{"compound": "SiGe", "space_group": "P3m1", "method": "MACE-MPA-0 (machine-learned potential)", "cell volume per atom [Å3/atom]": 21.8}
{"compound": "2H delafossite copper aluminum oxide", "method": "GGA-PBE", "cell volume per atom [Å3/atom]": 10.3, "experiment": "volume 9.99 Å³/atom (diffraction)"}
{"compound": "ScGe2TaO6", "space_group": "Fm-3m", "system": "at 12 GPa", "method": "GGA-PBE", "cell volume per atom [Å3/atom]": 12.2}
{"compound": "Cr4TiC5", "space_group": "R-3m, no. 166", "method": "GGA-PBEsol", "cell volume per atom [Å3/atom]": 8.6}
{"compound": "KSb2", "space_group": "C2/m", "method": "GGA-PBE", "cell volume per atom [Å3/atom]": 39.5}
{"compound": "Hg3Zn3OTe5", "space_group": "P3m1", "method": "MACE-MPA-0+D3(BJ) (machine-learned potential)", "cell volume per atom [Å3/atom]": 29.3}
{"compound": "nickel monoaluminide", "space_group": "Pnma, no. 62", "method": "GGA-PBE", "cell volume per atom [Å3/atom]": 12.3, "experiment": "NiAl (Pm-3m): volume 11.96 Å³/atom (diffraction)"}
{"compound": "Ti2NBr", "space_group": "P-6m2, no. 187", "method": "GGA-PBEsol", "cell volume per atom [Å3/atom]": 13.1}
{"compound": "Sn4Ge9Si3", "space_group": "P3m1, no. 156", "method": "MACE-MPA-0 (machine-learned potential)", "cell volume per atom [Å3/atom]": 25.6}
{"compound": "NbW3S8", "space_group": "P-6m2", "system": "-2% biaxial strain in the (0001) plane", "method": "DFT-LDA", "cell volume per atom [Å3/atom]": 16.6}
{"compound": "Ga3SbAs2", "space_group": "Imm2", "method": "GGA-PBE", "cell volume per atom [Å3/atom]": 26.3}
{"compound": "Sn3ZnO4", "space_group": "P4mm, no. 99", "method": "rev-vdW-DF2", "cell volume per atom [Å3/atom]": 17.7}
{"compound": "Al6Ti2Ta", "space_group": "C222, no. 21", "method": "GGA-PBEsol", "cell volume per atom [Å3/atom]": 16.5}
{"compound": "CoRu3Mo3", "space_group": "R3m, no. 160", "system": "(0001) plane strained biaxially by -1.5%", "method": "GGA-PBEsol", "cell volume per atom [Å3/atom]": 13.5}
{"compound": "Ga5AlAsSb5", "space_group": "Pmm2", "method": "DFT-LDA", "cell volume per atom [Å3/atom]": 26.9}
{"compound": "SmNiFeSn2", "space_group": "I-4m2", "system": "at 2 GPa", "method": "GGA-PBEsol", "cell volume per atom [Å3/atom]": 19.8}
{"compound": "chromium niobate", "space_group": "I-4m2, no. 119", "system": "(110) plane strained biaxially by +0.5%", "method": "r2SCAN meta-GGA", "cell volume per atom [Å3/atom]": 12.1}
{"compound": "TaVMoC2", "space_group": "R3m", "method": "r2SCAN meta-GGA", "cell volume per atom [Å3/atom]": 11.5}
{"compound": "PbB2GeO6", "space_group": "R-3, no. 148", "system": "(0001) plane strained biaxially by +1.5%", "method": "SevenNet-0 (machine-learned potential)", "cell volume per atom [Å3/atom]": 11.5}
{"compound": "Nb2TaN3", "space_group": "Amm2, no. 38", "system": "uniaxially strained by +0.75% along [100]", "method": "PET-MAD-S 1.6 (machine-learned potential)", "cell volume per atom [Å3/atom]": 10.9}
{"compound": "MoW3S8", "space_group": "P-6m2, no. 187", "system": "(0001) plane strained biaxially by -0.75%", "method": "GFN1-xTB (tight binding)", "cell volume per atom [Å3/atom]": 16.9}
{"compound": "ScYSi2O7", "space_group": "C2, no. 5", "system": "(010) plane strained biaxially by +1%", "method": "GGA-PBEsol", "cell volume per atom [Å3/atom]": 12.2}
{"compound": "rutile titanium dioxide", "system": "under 3 GPa", "method": "GFN1-xTB (tight binding)", "cell volume per atom [Å3/atom]": 9.1, "experiment": "TiO2 (P42/mnm) at ambient pressure: volume 10.41 Å³/atom (diffraction)"}
{"compound": "Zr2TiPb3O9", "space_group": "Cmmm, no. 65", "method": "GGA-PBEsol", "cell volume per atom [Å3/atom]": 13.6}
{"compound": "AlIn3P4", "space_group": "P3m1, no. 156", "method": "GGA-PBE", "cell volume per atom [Å3/atom]": 24.9}
{"compound": "Cu2InScO4", "space_group": "P-3m1", "method": "GGA-PBE", "cell volume per atom [Å3/atom]": 13.7}
{"compound": "CdHgPCl", "space_group": "Pmm2", "system": "-1.2% biaxial strain in the (010) plane", "method": "PBE+D3(BJ)", "cell volume per atom [Å3/atom]": 27.6}
{"compound": "SnZrPb2O6", "space_group": "I4/m, no. 87", "system": "under 16 GPa", "method": "SevenNet-0 (machine-learned potential)", "cell volume per atom [Å3/atom]": 13.0}
{"compound": "Al3Ga2As5", "space_group": "R3m, no. 160", "method": "DFT-LDA", "cell volume per atom [Å3/atom]": 22.3}
{"compound": "manganese tungstate", "space_group": "P2/c, no. 13", "method": "PBE+U", "cell volume per atom [Å3/atom]": 12.2, "experiment": "volume 11.58 Å³/atom (diffraction)"}
{"compound": "Cd4Se3Te", "space_group": "P3m1, no. 156", "system": "(0001) plane strained biaxially by -2.4%", "method": "GGA-PBE", "cell volume per atom [Å3/atom]": 30.5}
{"compound": "Sr2SbVO6", "space_group": "P4/mmm, no. 123", "method": "GGA-PBEsol", "cell volume per atom [Å3/atom]": 12.6}